Simulation summary

GFN1-xTB (tight binding) predicts that NbWSSe3 (P3m1) (+0.8% biaxial strain in the (0001) plane) (remark: doubtful: it relaxed to a cell whose proportions differ from the given one's by over 8%) has a mean density of states in a window of roughly ±0.2 eV centred on EF of 0.813 states/eV per atom, a strain energy of 1.178 meV/atom and a mean in-plane stress σ∥ (positive = tensile) of 1.301 GPa.

Experimentally, AgInO2 (R-3m) has a volume of 14.63 Å³/atom (diffraction). PBEsol gives delafossite AgInO2 (R-3m) (remark: doubtful: it relaxed to a cell whose proportions differ from the given one's by over 8%) a V/N of 15 Å³ per atom.

HISS gives NiSn (P6_3/mmc, hexagonal) (fixed PtSn cell) a lowest optical phonon frequency at Γ (imaginary shown as negative) of 88.91 cm^-1.

r2SCAN+D3(BJ) gives gamma-InSe a V/N of 30 Å³ per atom.

PBEsol gives Cs2Na2ZrS3Se (P1, triclinic) (fixed Cs2Ag2ZrS3Se cell) (remark: without LO-TO splitting) a top zone-centre optical mode of 399 cm^-1.

PBEsol predicts that Ta2P3 (P-6m2, hexagonal) has a bulk modulus K of 162 GPa.

LDA gives Ga5P2Sb3 (I-4m2, tetragonal) an E_form of -0.2 eV atom⁻¹.

r2SCAN predicts that AlB3As4 (R3m) (at 16 GPa) has a lowest optical phonon frequency at Γ (imaginary shown as negative) of 62.12 cm^-1.